Q: What does r2SCAN+U give for BaYb2CoO5 [Pnma, #62]?
A: The formation energy is -2.92 eV per atom.

Task: estimate the r²SCAN result for BaZnGaF7 [P2_1/c, #14].
Answer: cell volume per atom 13.1 Å³ per atom
Measurements on BaZnGaF7 (P21/c) find a volume of 13.11 Å³/atom (295 K, diffraction).

Task: estimate the HSE result for MnSn2O6 [P4_2/mnm, #136].
Answer: maximum magnetic moment on an individual atom 2.65 μ_B, saturation magnetic polarisation Js 0.35 T and magnetic energy difference ΔE = E_other − EFM (lowest-energy other order) 3 meV per magnetic atom

Task: estimate the r²SCAN result for CuGa5O8 (100) [F-43m, #216].
Answer: γ_surf 0.81 J/m^2

Task: estimate the r²SCAN result for Ti2Ge [I4/mmm, #139].
Answer: crystallographic density Dx 5.72 g/cm3, formation energy with respect to competing phases 24 meV atom⁻¹, cohesion energy 5.06 eV per atom and electronic DOS g(EF) 0.68 per eV per atom

Q: What does r²SCAN give for Tb4Co2C3 [P2/m, #10]?
A: The G is 46 GPa and the Young's modulus is 119 GPa.

Task: estimate the r²SCAN result for Sr2CdIrO6 [P2_1/c, #14].
Answer: G 49 GPa and Young's modulus 130 GPa

Task: estimate the the study of a defect (r2SCAN+rVV10, along one configuration coordinate) result for Zr on Cu's site in Cu2CdGeTe3Se [Cm].
Answer: full width at half height of the defect luminescence band at 300 K 0.19 eV and Huang–Rhys parameter S of the defect center 8.7

Q: What does r2SCAN+rVV10 give for the (20-21) surface of hcp Mg [P63/mmc]?
A: The electron work function is 3.78 eV.
Experimentally, Mg (P63/mmc) has a work function of 3.66 eV.

Task: estimate the RPBE result for Al5Si (131) [Cmmm, #65].
Answer: RPBE-calculated chlorine adsorption energy ΔE_Cl* -1.083 eV

Task: estimate the r²SCAN result for La3Rh7Pd2 [R-3m].
Answer: B0 154 GPa

Q: What does r²SCAN give for LuBi15Zr16O56 [R-3m, #166]?
A: The net magnetic moment μ is 0.00 Bohr magnetons per atom.